First-principles data

Pt on GaP(001) was studied in r²SCAN with HSE06 band edges (remark: this method failed a lab check: a barrier's change between two contacts on one III–V crystal; this method failed a lab check: a barrier's change between two nitrides or other such compounds on Si or Ge), where its Schottky barrier Φn equals 1.29 eV and its Schottky barrier Φp equals 0.939 eV. As measured, Pt on GaP has a Schottky barrier for electrons of 1.45 eV (298 K, chemically prepared surface, photoresponse) and a Schottky barrier for holes of 0.84 eV ((110) face, laterally homogeneous, image-force corrected, I/V).

Within r²SCAN+rVV10, F-43m GaSb(110)/Fm-3m LiI(100), fit 2 is found to have a work of separation of 0.275 J/m^2, a shortest nearest-neighbor distance across the interface of 2.89 Å and an interfacial dipole shift of 0.705 eV.

Within r²SCAN with hybrid band edges, a GaN channel with an amorphous Ta0.7Si0.3O2.35 dielectric (remark: a learned potential made the glass) is found to have a valence-band offset ΔEv (barrier for holes from GaN into Ta0.7Si0.3O2.35) of 1.58 eV.

Fm-3m NbC(100)/Fm-3m Al(100) was studied in r²SCAN+rVV10, where its work of separation equals 1.63 J/m^2, its shortest nearest-neighbor distance across the interface equals 2.23 Å and its ΔΦ (NbC relative to Al) equals -0.644 eV.

Within r²SCAN+rVV10, Fm-3m CaF2(110) on P21/m ZrSe3(001) is found to have a work of separation of 0.323 J/m^2, a shortest nearest-neighbor distance across the interface of 3.16 Å and an interfacial dipole shift of 0.0398 eV.

Within r²SCAN+rVV10, F-43m AlP(110)/P21/c Ba2TiO4(10-1) is found to have a work of separation of 1.27 J/m^2, a shortest nearest-neighbor distance across the interface of 1.77 Å and an interfacial dipole shift of 2.01 eV.

Within r²SCAN+rVV10, Fm-3m NaF(100)/Fm-3m Li2O(111) is found to have a work of separation of 0.319 J/m^2, a shortest nearest-neighbor distance across the interface of 2.06 Å and an interfacial dipole shift of -0.447 eV.

Fm-3m Al(100)/P4/nmm PrOCl(001) was studied in r²SCAN+rVV10 (remark: this method failed a lab check: work of separation), where its work of separation equals 0.240 J/m^2.

1L-HfS2/1L-ZrS2 was studied in r²SCAN+rVV10, where its interface binding energy equals 13.7 meV/Å^2, its vdW gap width equals 3.31 Å and its dipole-induced potential step at the interface equals -0.0228 eV.

P-62m Pt2Ge(10-10)/F-43m BeS(100) was studied in r²SCAN+rVV10 (remark: this method failed a lab check: work of separation), where its work of separation equals 1.43 J/m^2.

Fm-3m Al(111)/Fm-3m Xe(111) was studied in r²SCAN+rVV10 (remark: this method failed a lab check: work of separation), where its work of separation equals 0.175 J/m^2.

the P21/m MoTe2(001)/Pmc21 AlGaN2(100) [wurtzite (11-20)] interface, fit 3 was studied in r²SCAN+rVV10 with HSE06 band edges (remark: this method failed a lab check: a barrier's change between two metals on one substrate), where its Schottky barrier Φn equals 2.43 eV and its Schottky barrier Φp equals 1.96 eV.

V3CrB2 [Amm2] was studied in r2SCAN, where its magnetic moment equals 0.05 μB per atom.

the C2/m Ni3Sn4(100)/Pmc21 AlGaN2(100) [wurtzite (11-20)] interface, fit 3 was studied in r²SCAN+rVV10 with HSE06 band edges (remark: this method failed a lab check: a barrier's change between two metals on one substrate), where its Schottky barrier Φn equals 1.99 eV and its Schottky barrier Φp equals 2.40 eV.

the β-In0.25Al0.75GaO3–β-Al1.5In0.25Ga0.25O3 heterointerface (substrate: β-AlGaO3(010)) was studied in a dielectric-dependent hybrid + spin-orbit coupling, where its barrier height for electrons going from β-In0.25Al0.75GaO3 to β-Al1.5In0.25Ga0.25O3 equals 0.495 eV, its calculated band gap Eg of β-In0.25Al0.75GaO3 equals 5.66 eV and its calculated band gap Eg of β-Al1.5In0.25Ga0.25O3 equals 6.40 eV.

Pna21 MgGeN2(010)/4H SiC(11-20) was studied in r²SCAN+rVV10, where its work of separation equals 4.52 J/m^2, its shortest nearest-neighbor distance across the interface equals 1.74 Å and its interfacial dipole shift equals -1.87 eV.

Within r2SCAN, HfTiC2 [R-3m] is found to have a ΔHf of -0.99 eV per atom.

P63/mmc Os(0001)/Fd-3m Ge(111), fit 3 was studied in r²SCAN+rVV10, where its shortest nearest-neighbor distance across the interface equals 2.47 Å and its interfacial dipole shift equals 0.311 eV.

Within r²SCAN+rVV10, Fd-3m LaPt2(111)/Fm-3m K2Se(111) is found to have a shortest nearest-neighbor distance across the interface of 2.50 Å and an interfacial dipole shift of 3.07 eV.

Within r²SCAN+rVV10, Fm-3m SrCl2(111)/P42/ncm AuI(001) is found to have a work of separation of 0.178 J/m^2, a shortest nearest-neighbor distance across the interface of 3.66 Å and an interfacial dipole shift of 0.233 eV.

Pm-3m CoGa(111) on P63/mmc BN(0001) was studied in r²SCAN+rVV10, where its shortest nearest-neighbor distance across the interface equals 2.26 Å and its interfacial dipole shift equals 1.06 eV.

R-3m Bi3Se4(0001)/P4/nmm WO3(001) was studied in r²SCAN+rVV10 (remark: this method failed a lab check: work of separation), where its work of separation equals 0.377 J/m^2.

Within r²SCAN+rVV10 with HSE06 band edges, a Fm-3m Li2Te(110)/Fm-3m Na2Te(110) stack, fit 3 is found to have a barrier height for holes going from Li2Te to Na2Te of 0.0569 eV and a barrier height for electrons going from Na2Te to Li2Te of 0.257 eV.

C2/m BaBiO3(001)/Fd-3m ZnGa2O4(111), fit 3 was studied in r²SCAN+rVV10, where its work of separation equals 2.59 J/m^2, its shortest nearest-neighbor distance across the interface equals 1.95 Å and its interfacial dipole shift equals -0.969 eV.

Within PBEsol, rhombohedral lanthanum aluminate [R-3c] is found to have an average volume per atom of 10.8 Å³ per atom. Experimentally, it has a volume of 11.05 Å³/atom (diffraction).

Within r²SCAN+rVV10, P41212 Ti5Si4(100)/F-43m BAs(111)B, fit 3 (remark: this method failed a lab check: work of separation) is found to have a work of separation of 2.85 J/m^2.

Within r2SCAN, Ba2TiSnO6 [Amm2] (partner: Ag(001)) is found to have a W_adh with Ag(001) (DFT, r²SCAN) of 0.70 J/m^2 and a ratio of work of adhesion to work of cohesion for the interface with Ag(001) (DFT-r2SCAN) of 0.35.

Within r²SCAN+rVV10, R-3m Sb(01-15)/Fm-3m CaO(100) (remark: this method failed a lab check: work of separation) is found to have a work of separation of 0.319 J/m^2.

I4/mmm RbAgO(110)/F-43m BN(110) was studied in r²SCAN+rVV10, where its work of separation equals 0.336 J/m^2, its shortest nearest-neighbor distance across the interface equals 2.96 Å and its interfacial dipole shift equals -0.989 eV.

P63mc BeO(10-10)/R-3m RbHoS2(0001), fit 2 was studied in r²SCAN+rVV10, where its work of separation equals 0.188 J/m^2, its shortest nearest-neighbor distance across the interface equals 3.10 Å and its interfacial dipole shift equals 0.299 eV.

Within r²SCAN+rVV10, Ia-3 Y2O3(110) on F-43m BN(110) is found to have a work of separation of 1.79 J/m^2, a shortest nearest-neighbor distance across the interface of 1.48 Å and an interfacial dipole shift of -3.15 eV.

Within r²SCAN+rVV10, Pm-3m HoRh(111)/Fm-3m Rb2O(111) is found to have a shortest nearest-neighbor distance across the interface of 2.21 Å and an interfacial dipole shift of 3.16 eV.